DFT results

[PET-OMat-S (machine-learned potential)] MoAl2 (space group Cmmm, no. 65): lowest optical phonon at the zone centre (negative if imaginary) = 149.6 cm⁻¹
[PET-OMat-S (machine-learned potential)] VTa3Nb2C3 (space group P3m1, no. 156): shear modulus (Hill average) = 97.35 GPa, Young's modulus (Hill average) = 255.0 GPa, elastic constant C11 = 408.2 GPa, elastic constant C12 = 125.6 GPa, elastic constant C13 = 131.8 GPa, elastic constant C33 = 417.6 GPa
[GGA-PBEsol] Ag2CuAuGa8 (space group I4/mmm, no. 139): density of states within about 0.4 eV of the Fermi level = 0.305 states/eV per atom, energy of mixing from AgCuGa4 and AgAuGa4 in the P4/mmm structure = 0.451 meV/atom
[DFT-LDA] Ta2V4C3 (space group P3m1) (remark: doubtful: it includes the strain energy of another functional's geometry): formation energy = -0.53 eV per atom
[MACE-MPA-0 (machine-learned potential)] Ba2RuAgC (space group P4/mmm): lowest optical phonon at the zone centre (negative if imaginary) = 35.62 cm⁻¹
[HSE06+D3(BJ)] alpha-Bi2SeO5 (space group Aem2), -1.6% biaxial strain in the (100) plane: computed band gap = 4.08 eV
[GGA-PBEsol] LaAgSe2 (space group P2/m, no. 10): transverse speed of sound in a polycrystal = 1.645 km/s, elastic Debye temperature = 182.3 K
[r²SCAN] CaPtO3 (space group Cmcm): volume = 11.5 Å³ per atom; vs experiment: volume = 11.40 Å³/atom (diffraction)